formula, space group, system, method, remark, result, lab value
Ca3Ir2C(131) slab, C2/c, "Ca3IrC-terminated, with Ir beneath", r²SCAN, -, specific surface energy 0.98 J/m², -
sinoite (disilicon dinitride oxide), -, Si vacancy defect, PBE0, v_Si can rearrange into a lower defect, metastable charge-state transition level (-1/0) referenced to the VBM 3.27 eV, -
alpha-YSF, P4/nmm, Y vacancy, r2SCAN with HSE06 band edges, further charges may be stable, "spectral width of the emission at room temperature (e⁻ capture, initial q = -2) 0.45 eV", -
calcium difluoride (CaF2), Fm-3m, "(331) face, F-terminated, with Ca beneath, from the bulk band edges", r²SCAN, -, CBM depth below vacuum -0.09 eV, -
C16H12N2O8, P-1, "H vacancy, site 2i at 0.24 0.62 0.99", HSE, -, charge-state transition level (0/+1) referenced to the VBM 2.33 eV; charge-state transition level (0/+1) under the CBM 0.91 eV, -
alpha-tin difluoride(10-1) slab, C2/c, "F-terminated, with Sn beneath", r²SCAN, -, Δz of surface F (positive away from the slab center) -0.81 angstrom, -
CaTe2O5, P21/c, La substitutional on Ca, HSE, -, charge-state transition level (-1/+1) referenced to the VBM 3.71 eV; charge-state transition level (-1/+1) under the CBM 1.01 eV, -
CaAg4Sb2(10-11) slab, R-3m, "terminated by half a plane of Ca, with Ag beneath", r²SCAN, -, mean of the two principal surface stresses (tension positive) 0.1 N/m, -
cubic cadmium(II) telluride, -, Cd vacancy defect next to a F substitutional on Te, HSE, -, binding energy for F_Te⁺¹ + Vac_Cd⁰ → (F_Te–Vac_Cd)⁺¹ (> 0 is attractive) 0.69 eV; binding energy for F_Te⁺¹ + Vac_Cd⁻² → (F_Te–Vac_Cd)⁻¹ (> 0 is attractive) 1.10 eV, -
Cu2B2SeS3, C2, "(11-1) surface, ending in S over B, from the bulk band edges", HSE, -, VBM depth below vacuum 5.75 eV, -
alpha-PdBi2, C2/m, "(100) surface, ending in Bi over Bi and Pd", r²SCAN, -, vacuum work function 4.07 eV, -
monoclinic RhBi2, -, "neutral Rh vacancy defect, Rh-rich", r²SCAN, -, energy of formation 1.71 eV, -
Ba2Nb5O9, P4/mmm, -, r²SCAN, -, mean atomic volume 13.4 Å3/atom, volume = 13.29 Å³/atom (diffraction)
CuHg2AlSe4, I-4, Mg substitutional on Al, r2SCAN+rVV10 with HSE06 band edges, -, charge-state transition level (-1/0) referenced to the VBM 0.02 eV; charge-state transition level (-1/0) under the CBM 0.85 eV, -
hexagonal cesium cadmium tribromide, -, Cd vacancy defect, r2SCAN+rVV10 with HSE06 band edges, further charges may be stable, "zero-phonon transition energy for electron capture by the q = -1 defect 2.25 eV; relaxation energy E_rel (electron capture, initial charge -1) 1.46 eV; avg. phonon energy (e⁻ capture at q = -1) 15 meV; lower bound on the electron–phonon coupling strength (Huang–Rhys S) for electron capture at defect charge -1 94.6; classical electron capture barrier ΔE_b (initial charge -1) 0.11 eV; peak photon energy emitted if electron capture by the -1 charge state is radiative 0.79 eV", -
cotunnite-type calcium dihydride, -, In substitutional on Ca, r2SCAN with HSE06 band edges, further charges may be stable, charge-state transition level (-1/+1) referenced to the VBM 2.42 eV; charge-state transition level (-1/+1) under the CBM 1.63 eV, -